hybrid DFT (HSE06) gives Ga3Al3P4N2 (P3m1, no. 156) ((11-20)-plane biaxial strain: -3.6%, cell clamped out of plane) a calculated Eg^dir of 0.691 eV, a strain-induced change in total energy of 40.67 meV atom⁻¹ and a ⟨σ∥⟩ (tension positive) of -11.52 GPa. r2SCAN+rVV10 gives TiCo4Al3 (P4/mmm, no. 123) (+2.4% equibiaxial strain in (110)) a calculated energy band gap of 0.00 eV. hybrid DFT (HSE06) gives Ca4SbBr5 (C2/m, no. 12) a density of 3.303 g cm⁻³, an average nearest-neighbor distance of 2.970 Å, a unit cell dimension a of 18.72 Å, a unit cell dimension b of 4.378 Å, a lattice parameter c of 8.639 Å and an angle between the a and c axes of the conventional cell of 104.6 degrees. DFT-PBEsol predicts that RuBi2 (Pnnm, no. 58) has a calculated energy band gap of 0.00 eV. DFT (r2SCAN) gives Y3Mg4Al2 (C2/m, no. 12) (in the unit cell of Y3In4Al2) an average DOS within approximately ±0.2 eV of the Fermi level of 0.696 states/eV per atom. DFT (r2SCAN) predicts that silver phosphate (P-43n, no. 218) (+1.6% uniaxial deformation along [001]) has an energy at which optical absorption first reaches 10 per micrometre of 4.108 eV, a reflectance at 589 nm of 12.56 %, a real part of the complex refractive index at 589 nm of 2.096, an imaginary refractive index (589 nm) of 0.058, a real part of the complex refractive index at 193 nm of 2.016 and an imaginary refractive index (193 nm) of 0.955. In experiments on unstrained Ag3PO4 (cubic H2_1, P-43n), the refractive index is 1.975 (at 589 nm). MACE-MPA-0 (machine-learned potential) gives ZrCoNi (Cmcm) an incompressibility of 159 GPa. DFT (r2SCAN) gives CaRhAs (P2_13, no. 198) (under 2 GPa pressure) a unit cell dimension a of 6.321 Å, a density of 5.730 g cm⁻³, an average nearest-neighbor distance of 2.573 Å, a shortest Ca–neighbor distance in the first coordination shell of 3.067 Å, a longest center-to-vertex distance in the Ca coordination polyhedron of 3.877 Å and a (V − V0)/V0 of -2.139 %. PET-OMat-S (machine-learned potential) predicts that Nb5Ir7 (Pmm2, no. 25) (+2.4% equibiaxial strain in (001)) has a volume per atom of 16.4 Å^3/atom. r2SCAN+D3(BJ) gives C5H10N2O6 (P2_1, no. 4) (under 2 GPa pressure) (remark: without LO-TO splitting) a highest phonon wavenumber at q = 0 (without LO–TO splitting) of 3653 1/cm. r2SCAN+rVV10 predicts that TiSn2Pt2Se10 (P3m1) has a ΔEf of -0.60 eV atom⁻¹. r2SCANh+SOC gives layered monoclinic germanium disulfide a calculated energy band gap of 3.41 eV. Experiment gives GeS2 (phase not stated) a band gap of 3.4 eV. DFT (r2SCAN) gives HT-TiPtGe (Pnma, no. 62) ([001], [100] shear strain component = +1.5%) (remark: doubtful: the average over energy may be far from the value at the Fermi level itself, and can even change the other way) an average DOS within approximately ±0.4 eV of the Fermi level of 0.401 states/eV per atom. PET-OMat-S (machine-learned potential) gives Mg3Cu4Al (I4/mmm) a C44 of 67.76 GPa, a Poisson's ratio (Hill) of 0.275, a polycrystalline longitudinal sound velocity of 5.215 km s⁻¹, a S-wave velocity of the polycrystalline material of 2.905 km s⁻¹ and a Debye temperature ΘD from the average sound velocity of 392.2 K. DFT (r2SCAN) gives a sheet of NbSe2Cl2 (-1% uniaxial strain in its plane, at right angles to a shortest lattice vector) an electron effective mass m* of 1.28 m₀. Stillinger-Weber (force field) gives Cd4HgS4Te (Cm, no. 8) a lowest q = 0 optical phonon frequency ν_opt (minus sign if imaginary) of 57.17 1/cm. vdW-DF-C09 gives Ti6AlSn (Pmm2, no. 25) a calculated energy band gap of 0.00 eV. MS2 predicts that ZrAl6 (Fm-3m, no. 225) (remark: doubtful) has an average DOS within approximately ±0.2 eV of the Fermi level of 0.463 states/eV per atom. DFT-PBEsol predicts that ThMn2Si2 (I4/mmm) (spins up-up-down) has a unit cell dimension a of 3.950 Å, a lattice parameter c of 10.24 Å, a density of 8.270 g cm⁻³ and an average nearest-neighbor distance of 2.496 Å. When ThMn2Si2 (I4/mmm) is measured, a = 3.998, c = 10.445 Å (diffraction). DFT (LDA) gives Fe2Pd3Au (P4/mmm) (spins ferromagnetic) an average DOS within approximately ±0.4 eV of the Fermi level of 0.782 states/eV per atom, a spin polarisation near the Fermi level of -48.19 % and a maximum atom-resolved spin moment of 2.874 Bohr magnetons. hybrid DFT (HSE06) gives MgCd5S3Te3 (P3m1, no. 156) (in the unit cell of MgZn5S3Te3) a calculated energy band gap of 1.07 eV. MACE-MPA-0 (machine-learned potential) gives silver aluminum telluride (Cm, no. 8) an energy per atom referenced to the I-42d atomic arrangement of 117.4 meV atom⁻¹. DFT (r2SCAN) gives Ca2SnGeO6 (I4/m, no. 87) an energy at which optical absorption first reaches 10 per micrometre of 4.307 eV, a reflectance at 589 nm of 11.34 %, a real part of the complex refractive index at 589 nm of 2.015, an imaginary refractive index (589 nm) of 0.000, a real part of the complex refractive index at 193 nm of 2.292 and an imaginary refractive index (193 nm) of 0.304. DFT (r2SCAN) gives Ga4PAsSb2 (Amm2, no. 38) (under 1 GPa pressure) a shear modulus (VRH average) of 42.33 GPa, a Young's modulus E in the Hill approximation of 105.3 GPa, a Poisson's ratio (Hill) of 0.244, a polycrystalline longitudinal sound velocity of 4.860 km s⁻¹ and a S-wave velocity of the polycrystalline material of 2.829 km s⁻¹.